DFT results

MnSeI in Pmmn, No. 59 | r2SCAN | largest atomic moment: 3.98 μB | magnetisation: 0.52 T | size of the spin polarisation at Fermi level: 100 % | lead of parallel spins over the best other order: 6 meV per magnetic atom
MnMoBr6 in R3, No. 146 | r²SCAN+U+rVV10 | largest atomic moment: 4.31 μB | magnetisation: 0.37 T | size of the spin polarisation at Fermi level: 100 % | lead of parallel spins over the best other order: 4 meV per magnetic atom
Ca3CoB in P4/nmm, No. 129 | r2SCAN | largest atomic moment: 0.18 μB | magnetisation: 0.00 T | size of the spin polarisation at Fermi level: 0.0 % | lead of parallel spins over the best other order: -44 meV per magnetic atom
GdYbLuO4 in Pmc2_1, No. 26 | r2SCAN | largest atomic moment: 6.84 μB | magnetisation: 0.00 T | lead of parallel spins over the best other order: -0.4 meV per magnetic atom
Ag7Br9 in Imm2, No. 44 | HSEsol | largest atomic moment: 0.07 μB | magnetisation: 0.00 T
Ba2LaOsO6 in R-3, No. 148 | HSE06 | largest atomic moment: 1.44 μB | magnetisation: 0.00 T | lead of parallel spins over the best other order: -32 meV per magnetic atom
BeCoSiO4 in I212121 | r²SCAN+U | largest atomic moment: 2.52 μB | magnetisation: 0.00 T | lead of parallel spins over the best other order: -0.7 meV per magnetic atom
CsMn3Br6 in I4/mmm, No. 139 | r²SCAN+U+rVV10 | largest atomic moment: 4.42 μB | magnetisation: 0.00 T | lead of parallel spins over the best other order: -64 meV per magnetic atom
Ca3MnO4 in C2/m | r²SCAN+U | largest atomic moment: 4.34 μB | magnetisation: 0.00 T | lead of parallel spins over the best other order: -3 meV per magnetic atom
Fe2Pd4GaSb in R-3m, No. 166 | r2SCAN | largest atomic moment: 3.27 μB | magnetisation: 0.00 T | size of the spin polarisation at Fermi level: 0.0 % | lead of parallel spins over the best other order: -24 meV per magnetic atom
CsCoO2 in Fd-3m | r2SCAN (remark: the magnetic order is undecided) | largest atomic moment: 2.78 μB | magnetisation: 0.16 T | lead of parallel spins over the best other order: -229 meV per magnetic atom; vs measured: CsCoO2 (Cmce): ordered moment = 2.628 μB (for Co, 300 K, neutron powder diffraction)
ZnCo4S5 in Cmc2_1, No. 36 | r²SCAN+rVV10 | largest atomic moment: 2.32 μB | magnetisation: 0.00 T
MnV3O5 in P-1, No. 2 | r²SCAN+U | largest atomic moment: 3.95 μB | magnetisation: 0.24 T | lead of parallel spins over the best other order: -104.1 meV per magnetic atom
CdVF6 in R-3, No. 148 | r²SCAN+U (remark: the magnetic order is undecided) | largest atomic moment: 0.79 μB | magnetisation: 0.11 T | lead of parallel spins over the best other order: 0.0 meV per magnetic atom
GdAu2 in Fddd, No. 70 | r2SCAN | largest atomic moment: 7.12 μB | magnetisation: 1.31 T | size of the spin polarisation at Fermi level: 14 % | lead of parallel spins over the best other order: 10.7 meV per magnetic atom
LaEu3Rh2Si6 in P6/mmm, No. 191 | r2SCAN | largest atomic moment: 6.69 μB | magnetisation: 0.00 T | size of the spin polarisation at Fermi level: 0.0 % | lead of parallel spins over the best other order: -2 meV per magnetic atom